α-Al2O3 in R-3c
functional: revPBE
remark: of the electrons alone, at long wavelengths
refr. index: 1.81
birefringence δ: 0.00864
lab value: refractive index 1.768 (corundum, at 589.3 nm, birefringent), size of the birefringence 0.008 (corundum, ruby and sapphire varieties)

Y3Ga5O12 in Ia-3d, on the r2SCAN structure
functional: HSE06 with spin-orbit coupling
theoretical direct band gap: 5.34 eV
lab value: band gap 6.6 eV (garnet, 298 K)

Eu3S4 (trieuropium tetrasulfide) in I-43d, no. 220
functional: AM05
atomic volume: 21 Å^3/atom
lab value: volume 22.14 Å³/atom (diffraction)

kesterite-type CZGeSe, r2SCAN-optimized structure
functional: HISS
theoretical bandgap: 1.5 eV
lab value: band gap 1.38 eV (powder, diffuse reflectance)